First-principles data

With DFT-PBEsol, we obtain for half-Heusler ScNiSb in F-43m (-0.5% equibiaxial strain in (111)) (remark: without LO-TO splitting) a highest-frequency Γ mode without LO–TO splitting of 251 cm⁻¹.
Calculations on tetragonal HfNbC2 in P4/mmm with DFT-PBE yield an elastic stiffness constant C13 of 115.7 GPa, an elastic stiffness constant C33 of 585.5 GPa, an elastic stiffness constant C44 of 175.2 GPa, a νH of 0.208, a polycrystalline longitudinal sound velocity of 7.184 km/s and a S-wave velocity of the polycrystalline material of 4.363 km/s.
With PET-OMAD-S (machine-learned potential), we obtain for CdHg3S4 in P-43m a Hill shear modulus of 15.06 GPa, a modulus of elasticity (Hill average) of 41.64 GPa, a highest phonon frequency at q = 0 for the cell used in the calculation of 274.8 cm⁻¹, an enthalpy of mixing ΔH_mix from the F-43m end members HgS and CdS of 2.313 meV per atom, a νH of 0.382 and a polycrystalline longitudinal sound velocity of 3.373 km/s.
Calculations on rock-salt InN in Fm-3m with PBEsol+D3 yield an atomic volume of 12 Å³/atom. When InN (P63mc) is measured, the volume is 15.39 Å³/atom (diffraction).
With DFT-PBEsol, we obtain for hcp Zn in P63/mmc (at 12 GPa) a near-Fermi-level density of states (DOS, window half-width ≈ 0.2 eV) of 0.188 states/eV per atom, a Hill shear modulus of 62.82 GPa, a modulus of elasticity (Hill average) of 163.7 GPa, an elastic stiffness constant C11 of 300.0 GPa, an elastic stiffness constant C12 of 102.1 GPa and an elastic stiffness constant C13 of 103.5 GPa. Experimentally, Zn (P63/mmc) at ambient pressure has a C13 of 53 GPa (single crystal, 300 K). Experimentally, Zn (hcp, P63/mmc) at ambient pressure has a Young's modulus of 94 GPa, a C11 of 161 GPa and a C12 of 34.2 GPa. Experimentally, Zn (hexagonal, P63/mmc) at ambient pressure has a shear modulus of 41.9 GPa.
Calculations on tetragonal TiPd2 in I4/mmm with PET-OMAD-S (machine-learned potential) yield an atomic volume of 15 Å³/atom.
Calculations on MoP in P-6m2 (-1% uniaxial strain along [11-20]) with DFT-PBE yield an atomic volume of 14 Å³/atom. Experimentally, unstrained MoP (P-6m2) has a volume of 14.35 Å³/atom (diffraction).
With EAM (force field), we obtain for δ-Al3Ni2 (ε_[0001] = +1%, uniaxial) an atomic volume of 16 Å³/atom.